DFT results

Task: estimate the PET-OMAD-S (machine-learned potential) result for LiCd$_{3}$Ta$_{2}$Pd$_{18}$ intermetallic (I4mm).
Answer: volume 15.1 Å³/atom

Task: estimate the PET-MAD-S 1.6 (machine-learned potential) result for TaAsP (P2/c).
Answer: volume 17.0 Å³/atom

Q: What does PET-OMat-S (machine-learned potential) give for Au$_{2}$Bi$_{3}$ intermetallic (P6$_{3}$/mmc)?
A: The volume is 28.0 Å³/atom.

Task: estimate the MACE-MPA-0 (machine-learned potential) result for UPSe (P4/nmm).
Answer: volume 20.2 Å³/atom
In the lab, it shows a volume of 21.30 Å³/atom (diffraction).

Task: estimate the HSE06 result for rutile SnO$_{2}$ (P4$_{2}$/mnm) (+3% biaxial strain in the (100) plane).
Answer: volume 12.3 Å³/atom
In experiments on unstrained SnO2 (P42/mnm), the volume is 11.97 Å³/atom (diffraction).

Task: estimate the PET-OMAD-S (machine-learned potential) result for spinel ZnGa2O4 (Fd-3m) (-0.8% uniaxial strain along [001]).
Answer: volume 10.4 Å³/atom

Task: estimate the MACE-MPA-0 (machine-learned potential) result for AuCoS2 (R-3m).
Answer: volume 17.2 Å³/atom

Task: estimate the r2SCAN result for CdTe (P42/mnm).
Answer: volume 37.1 Å³/atom
In experiments on CdTe (F-43m), the volume is 34.01 Å³/atom (diffraction).